{"formula": "ordered Mg0.5Cd0.5I2", "sg": "C2/m", "case": "atomically thin sheet, 4 layers", "xc": "r2SCAN+D4", "theoretical band gap Eg [eV]": 2.8}
{"formula": "W2Ni intermetallic", "sg": "I4/mmm", "xc": "RPBE", "theoretical band gap Eg [eV]": 0.0}
{"formula": "W2Mo intermetallic", "sg": "Fmmm", "case": "(001) surface, 13.5 Å film", "xc": "PW91+SOC", "theoretical band gap Eg [eV]": 0.0}
{"formula": "MgHgSe2", "sg": "P3m1", "xc": "PBE+D3", "theoretical band gap Eg [eV]": 0.4}
{"formula": "PbO (lead oxide)", "sg": "P4/nmm", "case": "atomically thin sheet, 1 layer", "xc": "r2SCAN+rVV10", "theoretical band gap Eg [eV]": 3.2, "expt.": "bulk PbO (tetragonal, P4/nmm): band gap = 1.9 eV (indirect)"}
{"formula": "3C-SiC", "sg": "F-43m", "xc": "r2SCAN meta-GGA", "theoretical band gap Eg [eV]": 1.7, "expt.": "band gap = 2.4 eV (beta)"}
{"formula": "BiSb3Te6", "sg": "Pm", "case": "sheet, 2 layers", "xc": "HSE06 hybrid DFT", "theoretical band gap Eg [eV]": 0.7, "expt.": "bulk BiSb3Te6 (alloy, R-3m): band gap = 0.17 eV (FTIR absorption edge)"}
{"formula": "TaMoS4 (tantalum molybdenum sulfide)", "sg": "Pmmn", "case": "atomically thin sheet, 1 layer", "xc": "LDA (VWN)", "theoretical band gap Eg [eV]": 0.0}